First-principles data

Task: estimate the HSE06 hybrid DFT result for Ta_Sn in SnSSe (space group No. 164) (under -0.8% of biaxial strain in the (0001) plane (on the ordered crystal's own axes), 25% Ta) (remark: doubtful).
Answer: net spin moment of the cell 0.375 μB and largest spin moment on one atom 0.241 μB

Q: What does r2SCAN meta-GGA give for the (110) MgGeAs2 surface (space group No. 122) (4.2 Å film) (remark: doubtful: it includes the strain energy of another functional's geometry)?
A: The surface energy is 0.58 J/m².

Task: estimate the DFT (PBE) result for the (010) MgZnO2 surface (space group No. 8) (6.6 Å film).
Answer: ionization potential 5.73 eV

Task: estimate the SevenNet-0 (machine-learned potential) result for O substituting for C (next to 6 Ta) in TaNbC2 (space group P-6m2) (1 in 16).
Answer: substitution energy -2.70 eV

Q: What does revPBE+D3(BJ) give for a nanosheet of Sb2Te3 (space group No. 62) (2 layers)?
A: The electron affinity is 3.92 eV.

Q: What does RPBE give for the (010) surface of Cd2ZnTe3 (space group Imm2) (13.5 Å film)?
A: The electron affinity is 3.77 eV.

Task: estimate the DFT (PBEsol) result for NiAs-type FeTe.
Answer: lattice constant a 4.012 Å, lattice constant c 4.970 Å, density 8.794 g/cm³, mean distance to the nearest neighbour 2.557 Å and shortest distance between two atoms 2.485 Å
As measured, it has a = 3.8, c = 5.651 Å (NiAs type, 298 K). As measured, FeTe (P4/nmm) has a density of 6.8 g/cm³.

Q: What does DFT-LDA give for Nb4C5 (space group No. 87)?
A: The computed band gap is 0.00 eV.

Q: What does SCAN give for a (001) surface slab of AgCl (about 11 Å thick)?
A: The electron affinity is 4.27 eV.

Task: estimate the WC result for Nb_Mo in ZrMo2 Laves phase (25% Nb).
Answer: density of states within about 0.4 eV of the Fermi level 0.795 states/eV per atom

Task: estimate the DFT (PBE) result for the (100) CoFe surface (space group No. 12) (16.9 Å film).
Answer: net magnetic moment 2.24 μB per atom

Task: estimate the DFT-LDA result for a neutral Ga vacancy (6-fold site) in GaAlO3 (space group Cm) (30-atom cell, from the pure elements) (remark: doubtful: it includes the strain energy of another functional's geometry).
Answer: formation energy 10.19 eV

Task: estimate the DFT (PBEsol) result for the (010) surface of Zn2SSe (space group Cm) (9.7 Å film).
Answer: surface energy 0.41 J/m²

Q: What does DFT (PBEsol) give for V_Te^0 (next to 3 Sb and 3 Te) in GeSb2Te4 (space group No. 166) (28-atom cell)?
A: The mean outward shift of the defect site's first shell of neighbours is -0.132 Å and the largest shift of a host atom is 0.468 Å.

Task: estimate the PET-OMat-S (machine-learned potential) result for BaCuCoAs2 (space group I-4m2).
Answer: shear modulus (Hill average) 27.79 GPa, Young's modulus (Hill average) 71.93 GPa, elastic constant C11 115.4 GPa, elastic constant C12 24.92 GPa, elastic constant C13 46.96 GPa and elastic constant C33 65.29 GPa

Task: estimate the AM05 result for C_i^0 in face-centered cubic Au (27-atom cell) (remark: doubtful: the k-mesh, or the interpolation on it, may be too coarse).
Answer: density of states within about 0.4 eV of the Fermi level 0.333 states/eV per atom

Q: What does rev-vdW-DF2 give for Br_S in TiMoS2Te2 (space group No. 187) (1 in 8)?
A: The substitution energy is 1.17 eV.

Task: estimate the DFT (PBEsol) result for zinc-blende GaN (space group No. 216).
Answer: formation energy -0.58 eV per atom
Measurements on GaN (P63mc) find a formation enthalpy of -160 kJ/mol, or -0.85 eV/atom.

Q: What does DFT (PBEsol) give for LuRuB4 (space group No. 55)?
A: The density of states within about 0.4 eV of the Fermi level is 0.209 states/eV per atom.

Task: estimate the PET-MAD-S 1.6+D3(BJ) (machine-learned potential) result for S substituting for As (next to 4 Al) in GaAl2PAs2 (space group P3m1) (1 in 8).
Answer: substitution energy -0.68 eV

Q: What does BLYP give for K_Cs in CsAgF3 (space group No. 140) (1 in 6)?
A: The density of states within about 0.4 eV of the Fermi level is 0.255 states/eV per atom.

Task: estimate the PW91 result for the (11-20) surface of BeZn2S2Se (space group P3m1) (5.6 Å film) (remark: doubtful: it includes the strain energy of another functional's geometry).
Answer: surface energy 0.35 J/m²

Task: estimate the DFT-LDA result for a nanosheet of Ge2SSe (space group No. 26) (4 layers) (remark: doubtful).
Answer: electron affinity 4.25 eV

Task: estimate the DFT (PBE) result for V_O^0 in Li6O2ClBr (space group No. 123) (30-atom cell, from the pure elements).
Answer: formation energy 6.55 eV

Q: What does r2SCAN meta-GGA give for a sheet of NbO2 (space group P63/mmc) (1 layer)?
A: The work function is 7.20 eV.

Q: What does r2SCAN meta-GGA give for As_i^0 in In3P2As (space group No. 25) (24-atom cell)?
A: The largest shift of a host atom is 1.396 Å.

Task: estimate the MACE-MPA-0+D3(BJ) (machine-learned potential) result for a nanosheet of BiSbSTe2 (space group No. 12) (1 layer).
Answer: cleavage energy 0.40 J/m²

Q: What does rev-vdW-DF2 give for Sb_Te (next to 3 Mo) in TiMoTe4 (space group No. 187) (25% Sb)?
A: The lattice constant a is 3.618 Å, the lattice constant c is 13.64 Å, the mean distance from the doped site to its 3 nearest neighbours is 2.774 Å and the change in volume per atom is -2.172 %.

Task: estimate the DFT (PBE) result for the (010) In3GaSb4 surface (space group No. 8) (11.6 Å film).
Answer: mean distance to the nearest neighbour 2.776 Å, distance between the film's outermost nuclei 9.985 Å and shortest distance between two atoms 2.675 Å

Task: estimate the HSE06@PBE result for 2H-WTe2 (space group P63/mmc).
Answer: computed widest gap near the Fermi level 1.205 eV and computed gap between filled and empty levels 1.205 eV
In experiments on WTe2 (Pmn21), the band gap is 0.07 eV (nanostructure, 1 layer, micro-focus laser ARPES at 30-40 K).

Q: What does PBEsol+D3 give for a nanosheet of Ga2TeSe (space group No. 160) (2 layers)?
A: The computed band gap is 0.97 eV.
In the lab, GaTe0.5Se0.5 (alloy, monoclinic, C2/m) shows a band gap of 1.8 eV (nanostructure, photoluminescence).

Q: What does HSE06 hybrid DFT give for a sheet of PtS2 (space group P-3m1) (3 layers)?
A: The electron affinity is 4.74 eV.